Calculated properties

tetragonal AuCdSb₃ (space group I4mm) by PBEsol (remark: doubtful) → DOS near E_F (about ±0.2 eV) 0.504 states/eV per atom
orthorhombic TiTaSiGe (space group Pmmm), -3% biaxial strain in the (010) plane by revTPSS → DOS near E_F (about ±0.2 eV) 0.433 states/eV per atom
rhombohedral ordered Si₀.₅Sn₀.₅ (space group R3̄m) by r2SCAN → DOS near E_F (about ±0.2 eV) 0.186 states/eV per atom
trigonal Ge₇C (space group P3m1), -1.6% biaxial strain in the (0001) plane by revTPSS (remark: doubtful: the k-mesh, or the interpolation on it, may be too coarse) → DOS near E_F (about ±0.2 eV) 0.103 states/eV per atom
body-centered cubic potassium metal by revPBE → DOS near E_F (about ±0.2 eV) 0.654 states/eV per atom, ⟨v_F⟩ 9.186 10⁵ m/s, polarization-averaged intraband plasma energy 4.601 eV, (ρλ)_avg over directions 21.09 10⁻¹⁶ Ω m² [observed: plasma energy 3.84 eV (300 K, extrapolated from infrared, Drude fit from infrared)]
YRu2RhSi2 (space group Cmmm) by PBEsol → DOS near E_F (about ±0.2 eV) 0.661 states/eV per atom
orthorhombic LiCo₃O₄ (space group Cmmm), at 20 GPa by LDA → DOS near E_F (about ±0.2 eV) 0.455 states/eV per atom, degree of spin polarisation around E_F -4.86 %, maximum atom-resolved spin moment 0.274 μB
monoclinic Co₅Pd₃ (space group Pm), +1% biaxial strain in the (100) plane by r2SCAN → DOS near E_F (about ±0.2 eV) 0.699 states/eV per atom, degree of spin polarisation around E_F -60.09 %, maximum atom-resolved spin moment 2.048 μB
tetragonal Fe₆PtAu (space group P4/mmm), +1.5% uniaxial strain along [110] by r2SCAN → DOS near E_F (about ±0.2 eV) 0.901 states/eV per atom, degree of spin polarisation around E_F -71.65 %, maximum atom-resolved spin moment 2.983 μB
orthorhombic Si₂Mo₂CN (space group Cmmm) by PBEsol → DOS near E_F (about ±0.2 eV) 0.551 states/eV per atom
RuO2 (space group P42/mnm) by LAK → DOS near E_F (about ±0.2 eV) 0.458 states/eV per atom
hexagonal titanium monophosphide (space group P6₃/mmc) by PBE → DOS near E_F (about ±0.2 eV) 0.718 states/eV per atom, ⟨v_F⟩ 3.454 10⁵ m/s
Al2PCl (space group R-3m), on the lattice of In2PCl by PBEsol → DOS near E_F (about ±0.2 eV) 0.356 states/eV per atom
MoZrS4 (space group Cmmm) by r2SCAN → DOS near E_F (about ±0.2 eV) 0.758 states/eV per atom
cubic Ni₂PdSn (space group Fm3̄m) by PW91 → DOS near E_F (about ±0.2 eV) 0.578 states/eV per atom, ⟨v_F⟩ 5.797 10⁵ m/s
TlTiOSe (space group Pmm2) by LDA → DOS near E_F (about ±0.2 eV) 0.635 states/eV per atom, ⟨v_F⟩ 2.960 10⁵ m/s, maximum atom-resolved spin moment 0.001 μB
orthorhombic Cu₂NiSn (space group Cmcm), +1% biaxial strain in the (001) plane, other dimensions held by PBEsol → DOS near E_F (about ±0.2 eV) 0.471 states/eV per atom
Pd3Ru2PtSi3 (space group Amm2) by PBEsol → DOS near E_F (about ±0.2 eV) 0.546 states/eV per atom
cubic SbTe (space group Fm3̄m) by r2SCAN → DOS near E_F (about ±0.2 eV) 0.608 states/eV per atom, ⟨v_F⟩ 13.88 10⁵ m/s
tetragonal TlInAs₂ (space group P4/mmm) by SCAN → DOS near E_F (about ±0.2 eV) 0.372 states/eV per atom, ⟨v_F⟩ 8.194 10⁵ m/s
SnMoS4 (space group P2/m) by LDA → DOS near E_F (about ±0.2 eV) 0.402 states/eV per atom
stumpflite (PtSb), +2% biaxial strain in the (11-20) plane, other dimensions held by revTPSS → DOS near E_F (about ±0.2 eV) 0.509 states/eV per atom
orthorhombic tellurium (space group Pmma) by LDA → DOS near E_F (about ±0.2 eV) 0.543 states/eV per atom, ⟨v_F⟩ 11.44 10⁵ m/s
tetragonal ordered PtGe₀.₅Si₀.₅ (space group P4/mmm), at 8 GPa by PBE → DOS near E_F (about ±0.2 eV) 0.482 states/eV per atom, ⟨v_F⟩ 6.593 10⁵ m/s
cubic La₂TiCoO₆ (space group Fm3̄m), at 8 GPa by PBEsol → DOS near E_F (about ±0.2 eV) 0.223 states/eV per atom, degree of spin polarisation around E_F 92.99 %, maximum atom-resolved spin moment 0.851 μB [observed: La2TiCoO6 (P21/c) at ambient pressure: ordered moment 2.88 μB (for Co, 1.5 K, neutron powder diffraction)]
Pt2MnGa (space group Fm-3m), on the lattice of Ni2MnGa by PBE → DOS near E_F (about ±0.2 eV) 0.548 states/eV per atom, ⟨v_F⟩ 5.132 10⁵ m/s, degree of spin polarisation around E_F -30.62 %, maximum atom-resolved spin moment 3.399 μB
IrCo5 (space group C2/m), +1.5% uniaxial strain along [100] by LDA → DOS near E_F (about ±0.2 eV) 1.473 states/eV per atom, degree of spin polarisation around E_F -25.79 %, maximum atom-resolved spin moment 1.711 μB
tetragonal SnIn₂Se₄ (space group I4̄m2) by PBE → DOS near E_F (about ±0.2 eV) 0.286 states/eV per atom
tetragonal SrFeCO₂ (space group P4/mmm), +2.4% biaxial strain in the (100) plane, other dimensions held by PBEsol → DOS near E_F (about ±0.2 eV) 0.388 states/eV per atom, degree of spin polarisation around E_F -8.08 %, maximum atom-resolved spin moment 2.177 μB, average in-plane stress (tensile positive) 7.805 GPa
orthorhombic Ta₂VSi₆ (space group C222) by PBEsol → DOS near E_F (about ±0.2 eV) 0.395 states/eV per atom
RbLi2CuS2 (space group P-6m2) by PBE (remark: doubtful) → DOS near E_F (about ±0.2 eV) 0.049 states/eV per atom
WC-type molybdenum monophosphide by PBE → DOS near E_F (about ±0.2 eV) 0.407 states/eV per atom, ⟨v_F⟩ 5.983 10⁵ m/s